Rb<sub>2</sub>PbSe<sub>2</sub>O<sub>8</sub> (space group R-3m) | HSE06 | computed band gap E<sub>g</sub> 5.24 eV
C3H6N8 (space group P-1), +2% biaxial strain in the (001) plane, other dimensions held | LDA | computed band gap E<sub>g</sub> 4.09 eV
r-boron nitride | HSE06 | computed band gap E<sub>g</sub> 5.40 eV; vs observed: optical gap 5.95 eV (3-layer polytype, 8 K, micro-photoluminescence)
LuAlTa<sub>2</sub>O<sub>8</sub> (space group P2) | HSE06 | computed band gap E<sub>g</sub> 5.26 eV
KAuCl4 (space group P21/c), +1.6% uniaxial strain along [010] | HSE06@PBE | computed band gap E<sub>g</sub> 2.78 eV
Sc<sub>5</sub>GaN<sub>6</sub> (space group C2/m) | GW (G0W0@PBEsol) | computed band gap E<sub>g</sub> 1.44 eV
NiPt<sub>2</sub>Cu<sub>3</sub> (space group Pmmm) | LDA | computed band gap E<sub>g</sub> 0.00 eV
LaBiO<sub>3</sub> (space group P-3m1) | DD-r2SCANH | computed band gap E<sub>g</sub> 3.84 eV
Hf5Cd4Al (space group P4/mmm) | PBEsol+SOC | computed band gap E<sub>g</sub> 0.00 eV
Tl<sub>2</sub>PbZn<sub>2</sub>S<sub>4</sub> (space group C2/m), lattice parameters set to Cs<sub>2</sub>PbZn<sub>2</sub>S<sub>4</sub> values | HSE06 | computed band gap E<sub>g</sub> 2.14 eV
CdZnTe<sub>2</sub> (space group Pna2<sub>1</sub>), under uniaxial strain of -3.6% in the [001] direction, other dimensions fixed | HSE06 | computed band gap E<sub>g</sub> 2.00 eV
Cu4CdSi2S7 (space group C2) | evGW@r2SCAN | computed band gap E<sub>g</sub> 2.21 eV
tetragonal La₃PbN₂ (space group I4/mmm), at the lattice parameters of La₃SnN₂ | WC | computed band gap E<sub>g</sub> 0.00 eV
Hf<sub>3</sub>ScSb<sub>2</sub> (space group P-4m2) | HSE06 | computed band gap E<sub>g</sub> 0.00 eV
Ac<sub>2</sub>HfN<sub>2</sub>S<sub>2</sub> (space group I4/mmm) | DD-r2SCANH | computed band gap E<sub>g</sub> 2.10 eV
HfV4Mo (space group Cmmm) | r2SCAN+rVV10 | computed band gap E<sub>g</sub> 0.00 eV
BaGe3Te4 (space group Pm), -0.75% biaxial strain in the (100) plane | B3LYP | computed band gap E<sub>g</sub> 1.38 eV
Sr<sub>2</sub>RuAlO<sub>6</sub> (space group Fm-3m), under biaxial strain of +2% in the (001) plane, other dimensions fixed | r2SCAN (remark: not the ground state) | computed band gap E<sub>g</sub> 0.55 eV
Ca2GaSe4 (space group P21/c) | rev-vdW-DF2 | computed band gap E<sub>g</sub> 1.08 eV
Hf<sub>2</sub>PdP (space group Cmcm) | BEEF-vdW | computed band gap E<sub>g</sub> 0.00 eV
ThFe<sub>2</sub>Si<sub>2</sub> (space group I4/mmm) | r2SCAN+rVV10 | computed band gap E<sub>g</sub> 0.00 eV
SmCsSe<sub>2</sub> (space group R-3m) | HISS | computed band gap E<sub>g</sub> 0.00 eV
cesium tetrafluoromanganate(II) (space group I4/mmm) | HSE06 | computed band gap E<sub>g</sub> 4.51 eV
Nb<sub>2</sub>AlC MAX phase (space group P6<sub>3</sub>/mmc) | WC | computed band gap E<sub>g</sub> 0.00 eV; vs observed: band gap 0 eV (a metal, no gap)